Within DFT (PBEsol), a Ti dopant on a Zr site (Ti$_{\mathrm{Zr}}$) in cubic Al1 Au2 Zr1 (Fm-3m) (site fraction 1/8) is found to have a substitution energy of 0.39 eV. Within DFT (PBEsol), tetragonal Pt5 Ru3 (P4/mmm) is found to have an elastic stiffness constant C$_{33}$ of 438.6 GPa, an elastic stiffness constant C$_{44}$ of 153.7 GPa, an isotropic Poisson ratio (VRH) of 0.303, a longitudinal wave velocity of the polycrystalline aggregate of 5.167 km s⁻¹, a shear sound speed (polycrystalline) of 2.747 km s⁻¹ and a Debye temperature from elastic constants of 375.9 K. A Zn dopant on an Au site (Zn$_{\mathrm{Au}}$) (10-fold site) in tetragonal As1 Au5 Mg1 (P4/mmm) (site fraction 1/20) was studied in r2SCAN meta-GGA, where its substitution energy equals -0.23 eV. tetragonal Ag1 Ca2 Pd4 Sb3 (P-4m2) was studied in vdW-DF3-opt1, where its enthalpy of formation equals -0.65 eV atom⁻¹. Within HSE06 hybrid DFT, a neutral Bi interstitial in Sr4Bi2O (P21/m) (28-atom cell) is found to have a largest displacement of a host atom of 1.034 Å. Within r2SCAN meta-GGA, the (100) surface of SrAu2SiSe4 (I222) (13.1 Å film) is found to have an average nearest-neighbor distance of 2.434 Å, a film thickness (nucleus to nucleus) of 13.52 Å and a smallest interatomic separation of 2.269 Å. Within r2SCAN meta-GGA, monoclinic O8 Sb2 Ta1 V1 (Cm) (remark: doubtful) is found to have an electron effective mass of 2.61 m₀. monoclinic Co1 Ni4 Ru3 Si4 (Pm) was studied in r2SCAN meta-GGA, where its volume equals 11.6 Å3/atom. Within DFT (PBEsol), orthorhombic Ag1 F5 Mg1 Zn1 (Cmc2$_{1}$) is found to have a shear sound speed (polycrystalline) of 2.163 km s⁻¹ and a Debye temperature from elastic constants of 310.7 K. A neutral Ta monovacancy (V$_{\mathrm{Ta}}$) (site 2 of 2) in orthorhombic Nb1 Ta3 W4 (Pmmm) (32-site supercell, all Δμ = 0 relative to the elemental phases) was studied in r2SCAN meta-GGA, where its ΔE$_{f}$ equals 5.16 eV. a (010)-oriented monoclinic Al2 Ga1 Sb3 surface (Cc) (film 19.5 angstroms in thickness) was studied in r2SCAN meta-GGA, where its surface energy σ equals 0.61 J m⁻². Within r2SCAN meta-GGA, cubic Ag1 Sc1 Zn2 (F-43m) is found to have a D(E) averaged from about 0.2 eV below to about 0.2 eV above E$_{F}$ of 0.387 states/eV per atom and a mean Fermi velocity ⟨v$_{F}$⟩ of 6.189 10⁵ m/s. A Nb dopant on a Ta site (Nb$_{\mathrm{Ta}}$) (site 2 of 4) in trigonal C2 N3 Ta4 W1 (P3m1) (site fraction 1/16) was studied in r2SCAN meta-GGA, where its substitution energy equals 0.04 eV. orthorhombic S1 Se1 U1 (Pnma) was studied in rev-vdW-DF2, where its magnetization M equals 0.66 Bohr magnetons per atom. In the lab, it shows a saturation moment per atom of 0.5 μB (magnetisation). Within r2SCAN+SOC, cubic Pd12 V1 (Im-3) is found to have a D(E) averaged from about 0.4 eV below to about 0.4 eV above E$_{F}$ of 1.180 states/eV per atom. Within r2SCAN+SOC, the (100) surface of NbSiSb (P4/nmm) (5.4 Å film) is found to have a D(E) averaged from about 0.2 eV below to about 0.2 eV above E$_{F}$ of 0.722 states/eV per atom. A neutral Sc interstitial in Ca2ScAg3 (P4/mmm) (24-atom cell) was studied in HSE06 hybrid DFT, where its D(E) averaged from about 0.4 eV below to about 0.4 eV above E$_{F}$ equals 0.561 states/eV per atom. Within r2SCAN+rVV10, trigonal Ni2 Rh1 Te6 (P-31m) is found to have an enthalpy of formation of -0.32 eV atom⁻¹. HfZrS (Imm2) was studied in DFT (PBEsol), where its mixing enthalpy with respect to P63/mmc Hf$_{2}$S and P63/mmc Zr$_{2}$S equals 0.356 meV/atom. A neutral Ir vacancy in La8Ir3RhAu3 (R-3m) (30-atom cell, from the pure elements) was studied in SevenNet-0 (machine-learned potential), where its ΔE$_{f}$ equals 1.33 eV. Within DFT-LDA, the (10-10) surface of Li4BaBi2 (R-3m) (7.0 Å film) (remark: doubtful: the cells may differ in a second way, such as a distortion that only some of them made, so their differences needn't come from the stated change) is found to have a CBM depth below vacuum of 3.16 eV. a (11-20)-oriented rhombohedral Al3 Cu1 Ni3 surface (R3m) (film 4.0 angstroms in thickness) was studied in PET-OMat-S (machine-learned potential), where its surface energy σ equals 1.50 J m⁻². InGaTe2 (P-3m1) was studied in DFT-LDA (remark: doubtful: it includes the strain energy of another functional's geometry), where its enthalpy of formation equals -0.25 eV atom⁻¹. A Hg dopant on an In site (Hg$_{\mathrm{In}}$) in monoclinic Al3 In2 Sb5 (Cm) (site fraction 1/6) was studied in PET-OMat-S (machine-learned potential), where its substitution energy equals 0.64 eV.